First-principles data

[HSE06] Ga2 Se2 Te1 (space group I4₁md, no. 109), (001) biaxial strain, ε = +1.5% (remark: doubtful): CBM effective mass = 0.19 m0
[rev-vdW-DF2] BaAuZn2Ga (space group I4mm) (remark: doubtful: it includes the strain energy of another functional's geometry): formation enthalpy = -0.45 eV atom⁻¹
[TM] C₁₄H₈AuP₆O₂ (space group P-1, no. 2), at 3 GPa: theoretical energy gap = 0.00 eV
[r²SCAN] Pd5 Pt4 (space group I4/mmm, no. 139), at 6 GPa: cell volume per atom = 14.9 Å³ per atom
[optB88-vdW] La1 Se2 Tl1 (space group R-3m, no. 166): formation enthalpy = -1.50 eV atom⁻¹
[mBJ] In2 O4 Sr1 (space group Ama2, no. 40): theoretical energy gap = 3.27 eV [expt.: In2 O4 Sr1 (orthorhombic, Pnma): band gap = 3.67 eV (powder, diffuse reflectance)]
[GW (G0W0@PBE)] Cd1 O3 Ti1 (space group Pnma, no. 62), uniaxial [001] strain of -1.6%: theoretical direct band gap = 3.662 eV, median energy of optical excitations = 6.913 eV [expt.: unstrained Cd1 O3 Ti1 (Pnma): band gap = 2.8 eV (powder, diffuse reflectance)]
[r²SCAN] Co7 Nb2 (space group C2/m, no. 12), at 15 GPa (remark: doubtful): magnetization M = 0.99 μB/atom
[mTASK] InB3N4 (space group Amm2), +1.5% biaxial strain in the (010) plane, other dimensions held: CBM effective mass = 0.37 m0
[PBEsol] Ga1 Ni3 (space group R-3m, no. 166): mass density = 9.281 g/cm^3, nearest-neighbor distance averaged over all atoms = 2.476 Å, unit-cell edge length a = 5.013 Å, c-axis lattice parameter = 18.19 Å, mean distance d_avg of the 12 nearest atoms from the Ga site = 2.500 Å
[SG4] Sc6 Sn1 Te10 (space group R-3m, no. 166) (remark: doubtful: it includes the strain energy of another functional's geometry): formation enthalpy = -1.03 eV atom⁻¹
[r²SCAN] C1 S3 Sb2 Y6 (space group C2/m, no. 12): cell volume per atom = 24.2 Å³ per atom
[HSE06] Co1 Mn2 Ni1 Pt2 (space group P4mm, no. 99) (remark: not the ground state; doubtful: the cell isn't fully relaxed): density of states N(E) averaged over approximately E_F ± 0.2 eV = 0.198 states/eV per atom, spin polarisation in the vicinity of the Fermi level = 29.26 %, largest single-site spin moment (m_max) = 4.358 μB
[PET-OMat-S (machine-learned potential)] Pd8 Ta1 (space group I4/mmm, no. 139): wavenumber of the lowest-lying optical phonon at the Brillouin zone centre (negative if imaginary) = 103.8 cm⁻¹
[HSE06+D3(BJ)] C₂₂H₂₄Te₄ (space group P-1, no. 2) (remark: doubtful: the cell isn't fully relaxed): CBM effective mass = 3.73 m0
[rev-vdW-DF2] C2 Hg1 N2 (space group I-42d, no. 122) (remark: doubtful: it relaxed to a cell whose proportions differ from the given one's by over 8%): cell volume per atom = 21.6 Å³ per atom [expt.: volume = 20.90 Å³/atom (diffraction)]
[r²SCAN] C4 Ta1 W2 Zr1 (space group C2/m, no. 12) (remark: doubtful: the cell's symmetry or starting geometry may have kept it from a lower structure): formation enthalpy = -0.39 eV atom⁻¹
[r²SCAN] Pd2 Ru1 Si4 W2 (space group P3m1, no. 156), constrained to the W₂RuNi₂Si₄ lattice: density of states N(E) averaged over approximately E_F ± 0.2 eV = 0.396 states/eV per atom, isotropic shear modulus μ (Hill approximation) = 56.26 GPa, E_VRH = 158.6 GPa, elastic stiffness coefficient c11 = 370.1 GPa, elastic stiffness coefficient c12 = 252.8 GPa, elastic stiffness coefficient c13 = 252.8 GPa
[HSE06+D3] Cl6 N1 P1 S2 (space group Immm, no. 71): theoretical energy gap = 2.72 eV
[vdW-DF3-opt1] hexagonal diamond Si (space group P6₃/mmc, no. 194): direction-averaged hole mass m_h (harmonic mean) = 0.264 m0 [expt.: Si (phase not stated): hole mass = 0.16 m_e (smallest effective mass)]
[TM] Bi1 Cs1 S2 (space group R3m, no. 160), constrained to the RbBiS₂ lattice: CBM effective mass = 0.24 m0
[RPA@r2SCAN] As1 Ni5 Ti1 (space group P4/mmm, no. 123): formation enthalpy = -0.30 eV atom⁻¹
[r²SCAN] Ag2 Ce1 N2 (space group P-3m1, no. 164): cell volume per atom = 15.1 Å³ per atom
[PBEsol] Co2 Fe1 Nb1 (space group P4/mmm, no. 123) (remark: not the ground state): magnetization M = 1.26 μB/atom
[PET-OMat-S (machine-learned potential)] Ru1 Si2 Ta2 (space group P4/mbm, no. 127): bulk modulus B = 220 GPa
[PET-OMAD-S (machine-learned potential)] Si1 Ti5 (space group R32, no. 155), at 5 GPa: cell volume per atom = 15.1 Å³ per atom
[rMS-RPBEl] N5 O2 Ta2 Y3 (space group I4/mmm, no. 139), at 10 GPa: cell volume per atom = 12.9 Å³ per atom
[SevenNet-l3i5 (machine-learned potential)] ordered YSi₁.₂₅Ge₀.₇₅ (space group C2, no. 5): wavenumber of the lowest-lying optical phonon at the Brillouin zone centre (negative if imaginary) = 32.57 cm⁻¹
[SevenNet-l3i5 (machine-learned potential)] BaIn2 (space group P6/mmm): elastic stiffness coefficient c44 = 15.59 GPa, ω_max(Γ) of the simulation cell = 109.0 cm⁻¹, Poisson's ratio (Voigt–Reuss–Hill average) = 0.337, polycrystalline longitudinal elastic wave velocity v_l = 2.207 km/s, transverse sound velocity v_t of the polycrystalline aggregate = 1.093 km/s, Debye temperature derived from elastic moduli = 112.1 K
[r²SCAN] YLu2Sc3Pd6 (space group Immm), +0.5% uniaxial strain along [001]: unit-cell edge length a = 4.762 Å, b-axis lattice constant = 6.728 Å, c-axis lattice parameter = 14.39 Å, mass density = 8.731 g/cm^3, nearest-neighbor distance averaged over all atoms = 2.889 Å, shortest Y–neighbor distance in the first coordination shell = 2.945 Å
[PBEsol+SOC] Gd1 In3 Pd2 (space group P6/mmm, no. 191): magnetization M = 1.18 μB/atom
[PBEsol] Cd4 S3 Se2 Sn1 (space group I4/mmm, no. 139), at 1 GPa: density of states N(E) averaged over approximately E_F ± 0.2 eV = 0.135 states/eV per atom